Crystal & Space group & System & experimental value & Functional & Remark & Result \\
\hline
Sb2SeTe2 & R3m & - & Sb2SeTe2 (R-3m): band gap = 0.34 eV (296 K, optical transmission) & HSE06 & - & calculated minimum direct band gap 0.303 eV \\
B1 hafnium mononitride & - & substitutional O impurity at the N site, 1 in 27 & - & LDA & - & DOS near E$_F$ (about ±0.4 eV) 0.284 states/eV per atom \\
orthorhombic K$_3$Ca$_2$SbO$_6$ & Fddd, #70 & neutral Ca vacancy, 24-atom cell, from the pure elements & - & PET-OMat-S (machine-learned potential) & - & defect formation enthalpy ΔH$_f$ 8.19 eV \\
tetragonal ScSnSe$_2$I & I$\bar{4}$m2, #119 & substitutional In impurity at the Sn site, 1 in 5 & - & vdW-DF-cx & doubtful: it includes the strain energy of another functional's geometry & substitutional energy 0.04 eV \\
(001) columbite-type stannic oxide surface & - & 7.9 Å film & SnO2 (Pbcn): band gap = 3.74 eV (film, optical transmission) & HSE06@PBE & - & calculated bandgap 2.16 eV \\
(10$\bar{1}$1) trigonal tellurium surface & P3$_1$21, #152 & 11.6 Å film & - & PBEsol & - & avg. NN distance r$_{NN}$ 2.798 Å; distance between the top and bottom atomic planes of the slab 12.12 Å; shortest interatomic distance 2.645 Å \\
rhombohedral ordered Sr$_3$Mg$_{0.5}$Cd$_{0.5}$IrO$_6$ & R32, #155 & - & - & PBE & doubtful: it includes the strain energy of another functional's geometry & formation energy per atom -2.22 eV/atom \\
monoclinic ordered WS$_{1.25}$Te$_{0.75}$ & Pm, #6 & neutral S-on-W antisite defect (site 2 of 4), 24-atom cell & - & LDA & - & net μ$_{spin}$ per cell 0.000 μ_B; largest local spin magnetic moment μ$_{spin}$ 0.000 μ_B \\
MoAl5 & P6322 & neutral Al vacancy (site 2 of 3), 48-atom cell, Al-rich & - & PET-OMat-S (machine-learned potential) & - & defect formation enthalpy ΔH$_f$ 1.53 eV \\
(010) monoclinic ordered Mg$_{0.5}$Zn$_{0.5}$O surface & C2/m, #12 & 6.0 Å film & - & rigid-ion Morse (force field) & - & surface energy 1.96 J/m² \\
trigonal cobalt dichloride & P$\bar{3}$m1, #164 & - & CoCl2 (R-3m): ordered moment = 3 μB (for Co, by neutron diffraction) & HSEsol & - & largest local spin magnetic moment μ$_{spin}$ 2.658 μ_B \\
rhombohedral GeSb$_2$Se$_2$Te$_2$ & R3m, #160 & neutral Sb vacancy (next to 3 Se and 3 Te), 28-atom cell, from the pure elements & - & rev-vdW-DF2 & - & defect formation enthalpy ΔH$_f$ 1.35 eV \\
full-Heusler LiPd$_2$Ge & - & neutral Ge vacancy, 32-atom cell & - & rSCAN & - & DOS near E$_F$ (about ±0.4 eV) 0.438 states/eV per atom \\
(100) orthorhombic Ru$_2$Si surface & Pnma, #62 & 5.2 Å film & - & r2SCAN & - & calculated bandgap 0.00 eV \\
cubic ordered HfSi$_{0.75}$Ge$_{0.25}$O$_4$ & P$\bar{4}$3m, #215 & - & - & r²SCAN0 & doubtful: it includes the strain energy of another functional's geometry & mixing energy relative to HfSiO$_4$ and HfGeO$_4$ in the F$\bar{4}$3m structure 1.518 meV/atom \\
rhombohedral Al$_3$InSb$_3$N & R3m, #160 & - & - & MS2 & doubtful: it includes the strain energy of another functional's geometry & mixing energy relative to In$_4$Sb$_3$N and Al$_4$Sb$_3$N in the P$\bar{4}$3m structure -11.66 meV/atom \\
Zn2CdGa2GeO8 & Cm & - & - & SevenNet-0 (machine-learned potential) & - & volume 11.7 Å^3/atom \\
rhombohedral Zr$_5$CN$_4$ & R$\bar{3}$m, #166 & - & - & PBEsol & - & unit-cell parameter a 3.237 Å; c 39.62 Å \\
ZrO2 & Ccce & neutral Zr vacancy, under +2% of biaxial strain in the (110) plane, 24-atom cell, Zr-rich & - & SevenNet-l3i5 (machine-learned potential) & - & defect formation enthalpy ΔH$_f$ 15.74 eV \\
hexagonal Mn$_3$Pd$_3$SiGe$_2$ & P$\bar{6}$2m, #189 & - & - & MACE-MPA-0 (machine-learned potential) & - & volume 14.8 Å^3/atom \\
orthorhombic ordered In$_{0.75}$Ga$_{0.25}$P & Amm2, #38 & - & - & r²SCAN+D3(BJ) & - & K$_0$ 76 GPa \\
rock-salt SnTe & Fm-3m & (001) surface, 12.6 Å film & SnTe (Fm-3m): electron affinity = 4.2 eV (8e+20 carriers per cm³, from Al-Al2O3-SnTe junction, tunnelling) & PBE & - & electron affinity (EA) 3.56 eV \\
(110) orthorhombic Ga$_2$Al$_2$PN$_3$ surface & Fmm2, #42 & 4.8 Å film & - & PBE & - & calculated bandgap 1.01 eV \\
orthorhombic HfPtSi & Pnma, #62 & neutral Si-on-Pt antisite defect, 24-atom cell, from the pure elements & - & PET-MAD-S 1.6 (machine-learned potential) & - & defect formation enthalpy ΔH$_f$ 2.20 eV \\